Simulation summary

We ran MACE-MPA-0 (machine-learned potential) on Ta5W5N12 [P321] and found that its incompressibility is 253 GPa. We ran MACE-MPA-0 (machine-learned potential) on TlSe-type KInS2 [I4/mcm] and found that its incompressibility is 24 GPa. As measured, KMgF3 (Pm-3m) has a bulk modulus of 71.2 GPa (cubic perovskite, high-pressure synchrotron powder x-ray diffraction). We ran DFT (LDA) on cubic perovskite potassium magnesium trifluoride and found that its incompressibility is 91 GPa. We ran PBE+D3(BJ) on Sb4O3S3 [C2] and found that its incompressibility is 17 GPa. When SnGeSi2O8 [Imm2] is calculated with MACE-MPA-0 (machine-learned potential), the incompressibility is 230 GPa. When PtAgCu2 [R3m] is calculated with SevenNet-l3i5 (machine-learned potential), the incompressibility is 177 GPa. We ran SevenNet-l3i5 (machine-learned potential) on Li2TaNbS6 [P4/m] and found that its incompressibility is 73 GPa. We ran PBE+D3(BJ) on AsScSeTe2 [R3m] and found that its incompressibility is 52 GPa. When ordered Ta0.5Nb0.5C [P4/mmm] is calculated with DFT-r2SCAN, the incompressibility is 326 GPa. When Sn3PtS8 [R-3m] is calculated with DFT-PBE, the incompressibility is 40 GPa. Measurements on Sb2S3 (Pnma) find a bulk modulus of 27.2 GPa (300 K, synchrotron powder XRD). We ran SevenNet-0+D3(BJ) (machine-learned potential) on Sb2S3 [R-3m] and found that its incompressibility is 45 GPa. We ran PET-MAD-S 1.6 (machine-learned potential) on Ti3Ta3Al2C4 [P-3m1] and found that its incompressibility is 160 GPa.